According to r2SCAN, Cl substituting for S in ordered AgInS₀.₅Te₁.₅ [C2, no. 5] (1 in every 4 substituted) has a lattice parameter a of 14.09 Å, a lattice constant b of 6.411 Å, a lattice parameter c of 6.371 Å, an average nearest-neighbor distance at the 4-coordinate dopant site of 2.852 Å and a volume change per atom of 2.132 %.
According to r2SCAN, Ti substituting for Ta in TaPd₂ intermetallic [Immm, no. 71] (1 in every 9 substituted) has a lattice parameter a of 2.896 Å, a lattice constant b of 3.797 Å, a lattice parameter c of 8.457 Å, an average nearest-neighbor distance at the 12-coordinate dopant site of 2.793 Å and a volume change per atom of -0.230 %.
According to HSE06, MgHgO2 [C2/c] has a lattice parameter a of 12.45 Å, a lattice constant b of 3.154 Å, a lattice parameter c of 5.747 Å, a theoretical density of 8.134 g cm⁻³, a mean nearest-neighbour (NN) spacing of 2.016 Å and a β (conventional cell) of 111.6 degrees.
At the r2SCAN level, As substituting for Pd (11-fold site) in Pd₂Ge (palladium germanide) [P31m, no. 157] (1 in every 18 substituted) shows a lattice parameter a of 6.770 Å, a lattice parameter c of 3.468 Å, an average nearest-neighbor distance at the 11-coordinate dopant site of 2.855 Å and a volume change per atom of 1.572 %.
At the PBEsol level, RhCo7 [P-6m2] shows a lattice parameter a of 5.002 Å and a lattice parameter c of 4.019 Å.
According to r2SCAN, Ga substituting for In (site 2 of 2) in ordered In₀.₇₅Al₀.₂₅P₀.₅As₀.₅ [Amm2, no. 38] (1 in every 12 substituted) has a lattice parameter a of 4.136 Å, a lattice constant b of 8.312 Å, a lattice parameter c of 11.75 Å, an average nearest-neighbor distance at the 4-coordinate dopant site of 2.421 Å and a volume change per atom of -1.480 %.
According to r2SCAN, Ba₂Au₃Si (barium gold silicide) [Pmm2, no. 25] has a lattice parameter a of 4.558 Å, a lattice constant b of 4.592 Å and a lattice parameter c of 7.996 Å.
According to r2SCAN, sodium bifluoride [R3̄m, no. 166] (remark: doubtful) has a lattice parameter a of 3.397 Å. As measured, it has a = 3.468, c = 13.76 Å (CsCl2I type, 298 K).
At the r2SCAN level, Pd substituting for V in TaVO5 [Pnma] (1 in 4) shows a lattice parameter a of 12.07 Å, a lattice constant b of 5.634 Å, a lattice parameter c of 6.698 Å, an average nearest-neighbor distance at the 4-coordinate dopant site of 1.861 Å and a volume change per atom of -1.179 %.
At the r2SCAN level, P substituting for S (site 3 of 3) in CsAgTeS3 [P21/c] (1 in 12) shows a lattice parameter a of 7.829 Å, a lattice constant b of 11.06 Å, a lattice parameter c of 8.859 Å, an average nearest-neighbor distance at the 3-coordinate dopant site of 2.451 Å and a volume change per atom of 0.719 %.
According to r2SCAN, TiWCo2Si4 [P2/m] has a lattice parameter a of 5.091 Å, a lattice constant b of 2.834 Å, a lattice parameter c of 7.189 Å, a theoretical density of 7.394 g cm⁻³, a mean nearest-neighbour (NN) spacing of 2.387 Å and an average distance from Co to its 6 nearest neighbors of 2.373 Å.
At the r2SCAN level, SrCaGe [P31m] shows a lattice parameter a of 8.093 Å and a lattice parameter c of 4.859 Å.
According to r2SCAN, CrMnRh₄Al₂ intermetallic [P4/mmm, no. 123] has a lattice parameter a of 4.230 Å and a lattice parameter c of 6.038 Å.
At the r2SCAN level, Cd substituting for Ag (site 3 of 6) in Ag₂Cu intermetallic [P3m1, no. 156] (1 in every 24 substituted) shows a lattice parameter a of 2.829 Å, a lattice parameter c of 20.20 Å, an average nearest-neighbor distance at the 12-coordinate dopant site of 2.889 Å and a volume change per atom of 0.470 %.
At the r2SCAN level, Ge substituting for Al (next to 4 P) in Al₂In₃NP₄ [Cm, no. 8] (1 in every 6 substituted) shows a lattice parameter a of 6.807 Å, a lattice constant b of 3.926 Å, a lattice parameter c of 16.26 Å, an average nearest-neighbor distance at the 4-coordinate dopant site of 2.377 Å and a volume change per atom of 0.852 %.
At the PBEsol level, CsFeF4 [Pbcm] (remark: not the ground state) shows a lattice parameter a of 6.451 Å, a lattice constant b of 7.803 Å and a lattice parameter c of 7.883 Å.
According to r2SCAN, Cd substituting for Ca in CaMnF₅ (calcium manganese fluoride) [C2/c, no. 15] (1 in every 4 substituted) (remark: not the ground state) has a lattice parameter a of 8.980 Å, a lattice constant b of 6.385 Å, a lattice parameter c of 7.829 Å, an average nearest-neighbor distance at the 7-coordinate dopant site of 2.308 Å and a volume change per atom of -0.543 %.
According to r2SCAN, Sc2Pd9Te [P4/mmm] has a lattice parameter a of 3.987 Å and a lattice parameter c of 12.09 Å.
At the PBEsol level, La3Rh2AgIn3 [P31m] shows a lattice parameter a of 7.556 Å and a lattice parameter c of 4.205 Å.
According to PBEsol, Pt substituting for Ag in AgMnTiS4 [Imma] (1 in 4) has a lattice parameter a of 7.024 Å, a lattice constant b of 7.173 Å, a lattice parameter c of 9.922 Å, an average nearest-neighbor distance at the 4-coordinate dopant site of 2.300 Å and a volume change per atom of -2.213 %.
At the r2SCAN level, Ti₄FeNi intermetallic [P4/mmm, no. 123] shows a lattice parameter a of 2.979 Å, a lattice parameter c of 9.613 Å, a theoretical density of 5.956 g cm⁻³, a mean nearest-neighbour (NN) spacing of 2.581 Å and a smallest interatomic separation of 2.561 Å.
According to r2SCAN, Cd₃Zn₄Te₇ (cadmium zinc telluride) [R3m, no. 160] has a lattice parameter a of 4.447 Å and a lattice parameter c of 76.89 Å.
At the HSE06 level, ordered In₀.₆Ga₀.₄P₀.₄As₀.₆ [Cm, no. 8] shows a lattice parameter a of 13.72 Å, a lattice constant b of 4.127 Å and a lattice parameter c of 10.14 Å.
According to HSE06, KAs (potassium arsenide) [P2₁2₁2₁, no. 19] has a lattice parameter a of 6.444 Å, a lattice constant b of 6.767 Å, a lattice parameter c of 11.69 Å, a theoretical density of 2.972 g cm⁻³, a mean nearest-neighbour (NN) spacing of 2.894 Å and a smallest interatomic separation of 2.476 Å. In experiments on it, a = 6.425, b = 6.681, c = 11.602 Å (293 K, diffraction, on the paper's own axes).
According to r2SCAN, Zr substituting for La in BiLaSbY [R3m, no. 160] (dopant: Zr, 25%) has a lattice parameter a of 4.490 Å, a lattice parameter c of 21.94 Å, an average nearest-neighbor distance at the 6-coordinate dopant site of 3.096 Å and a volume change per atom of -4.350 %.
At the PBEsol level, Cd3Zn2S5 [R3m] shows a lattice parameter a of 3.971 Å and a lattice parameter c of 49.27 Å.
According to r2SCAN, Sr2IrNiGa4 [Pm] has a lattice parameter a of 4.110 Å, a lattice constant b of 7.208 Å, a lattice parameter c of 5.977 Å, a theoretical density of 7.039 g cm⁻³, a mean nearest-neighbour (NN) spacing of 2.613 Å and an average distance from Ni to its 6 nearest neighbors of 2.470 Å.
At the r2SCAN level, C14 TiZn2 [P63/mmc] shows a lattice parameter a of 5.023 Å and a lattice parameter c of 8.103 Å. Measurements on it find a = 5.074, c = 8.227 Å (hexagonal).
According to r2SCAN, Se substituting for P in chalcopyrite cadmium tin phosphide [I4̄2d, no. 122] (1 in every 16 substituted) has a lattice parameter a of 5.949 Å, a lattice parameter c of 11.72 Å, an average nearest-neighbor distance at the 4-coordinate dopant site of 2.716 Å and a volume change per atom of 1.527 %.
According to r2SCAN, Ti substituting for Sn in chalcopyrite zinc tin phosphide [I4̄2d, no. 122] (1 in every 10 substituted) has a lattice parameter a of 5.637 Å, a lattice parameter c of 11.29 Å, an average nearest-neighbor distance at the 4-coordinate dopant site of 2.403 Å and a volume change per atom of -0.752 %.
According to r2SCAN, Fe substituting for In in CsCl-type RhIn [Pm-3m] (1 in 16) has a lattice parameter a of 3.192 Å, an average nearest-neighbor distance at the 8-coordinate dopant site of 2.721 Å and a volume change per atom of -1.159 %.
At the r2SCAN level, In13SnP8As4Sb2 [C2] shows a lattice parameter a of 6.090 Å, a lattice constant b of 42.34 Å and a lattice parameter c of 6.091 Å.